Mg2Zn4Se3Te3 [P3m1], on the lattice of Cd2Zn4Se3Te3 / PBE0 / calculated band-gap energy: 2.19 eV
Al$_{4}$NP$_{2}$Sb [P-4m2], +1.6% biaxial strain in the (110) plane, other dimensions held / hybrid DFT (HSE06) / calculated band-gap energy: 0.77 eV
Zr2MoAu [Fm-3m] / hybrid DFT (HSE06) / calculated band-gap energy: 0.00 eV
Ag$_{2}$Au$_{2}$SnPbO$_{4}$ [C2], -1% biaxial strain in the (001) plane / DD-r2SCANH / calculated band-gap energy: 1.64 eV
MgZn$_{2}$S$_{2}$Se [P3m1], on the lattice of CdZn2S2Se / evGW0@r2SCAN / calculated band-gap energy: 3.15 eV
BaPd$_{2}$Ge [R-3m] / hybrid DFT (HSE06) / calculated band-gap energy: 0.00 eV
Li$_{2}$NbAsO$_{6}$ [R-3] / hybrid DFT (HSE06) / calculated band-gap energy: 4.29 eV
Eu$_{3}$Bi$_{2}$ [P-3m1] / hybrid DFT (HSE06) (remark: doubtful) / calculated band-gap energy: 0.27 eV
Ta$_{3}$AlC [Cmcm], on the lattice of Ta3GaC / DFT (r2SCAN) / calculated band-gap energy: 0.00 eV
Ca$_{6}$Se$_{3}$TeS$_{2}$ [C2/m] / hybrid DFT (HSE06) / calculated band-gap energy: 2.82 eV
PbHg$_{2}$ZnTe$_{4}$ [R3m] / hybrid DFT (HSE06) / calculated band-gap energy: 0.96 eV
alpha-arsenic triselenide, +2.25% biaxial strain in the (010) plane, other dimensions held / HSE12 / calculated band-gap energy: 2.41 eV; vs observed: As2Se3 (P21/c): band gap = 1.99 eV (an indirect gap, at 10 K, by electroabsorption, on a single crystal)